Computed values

When SiP (P6₃/mmc) is calculated with r²SCAN, the magnetic moment is 0.00 μB/atom.

When tetragonal ZnP₂ is calculated with r²SCAN, the magnetic moment is 0.00 μB/atom.

We ran r²SCAN on Mg₂TeO₅ (C2/c) and found that its magnetic moment is 0.00 μB/atom.

When C15 TiCo2 (Fd-3m) is calculated with r²SCAN, the magnetic moment is 0.69 μB/atom.

We ran r²SCAN on SnPtZr (P-62m) and found that its magnetic moment is 0.00 μB/atom.

When Cr₃GaZn₂Se₈ (R-3m) is calculated with HSE, the magnetic moment is 0.00 μB/atom.

We ran r2SCAN+rVV10 on CaLi₂I₄ (P4₁22) and found that its magnetic moment is 0.00 μB/atom.

When CaB₂C₆ (P6/mmm) is calculated with HSE, the magnetic moment is 0.00 μB/atom.

We ran HSEsol on Zn₉Cu₂Ca (I4₁/amd) and found that its magnetic moment is 0.00 μB/atom.

We ran r2SCAN+U on Mn₂P₄O₁₃ (P2₁/c) and found that its magnetic moment is 0.00 μB/atom.

When MgBeO2 (P3121) is calculated with r²SCAN, the magnetic moment is 0.00 μB/atom.

We ran r2SCAN+rVV10 on chalcopyrite AlGaAs₂ (I-42d) and found that its magnetic moment is 0.00 μB/atom.

We ran r²SCAN on Zn₄Fe₃ (I4/mmm) and found that its magnetic moment is 1.15 μB/atom.

When Fe₄Sr₂GeP₃ (P4mm) is calculated with r²SCAN, the magnetic moment is 0.00 μB/atom.

When V₂NiO₆ (P-1) is calculated with r2SCAN+U+rVV10 (remark: the magnetic order is undecided), the magnetic moment is 0.22 μB/atom.

We ran r²SCAN on Ca₄N₂BrF (Pm) and found that its magnetic moment is 0.00 μB/atom.

We ran HSE on LiNbO3-type GaFeO₃ and found that its magnetic moment is 0.00 μB/atom. Experiment gives GaFeO3 (orthorhombic Pc2_1n, Pna21) a saturation moment per atom of 0.09 μB (ceramic, 5 K, vibrating sample magnetometry).

We ran r²SCAN on TaInSe₂ (P-6m2) and found that its magnetic moment is 0.00 μB/atom.

We ran r²SCAN on D023 HfAl3 (I4/mmm) and found that its magnetic moment is 0.00 μB/atom.

When In2Se2S (R3m) is calculated with r²SCAN, the magnetic moment is 0.00 μB/atom.

We ran r²SCAN on Cd₅Au₂Sr (Immm) and found that its magnetic moment is 0.00 μB/atom.

When CaLa2SnO6 (R-3) is calculated with HSE, the magnetic moment is 0.00 μB/atom.

We ran r²SCAN on TcCs₂Cl₆ (Fm-3m) and found that its magnetic moment is 0.00 μB/atom.

We ran r²SCAN on zircon-type ZrSiO₄ and found that its magnetic moment is 0.00 μB/atom.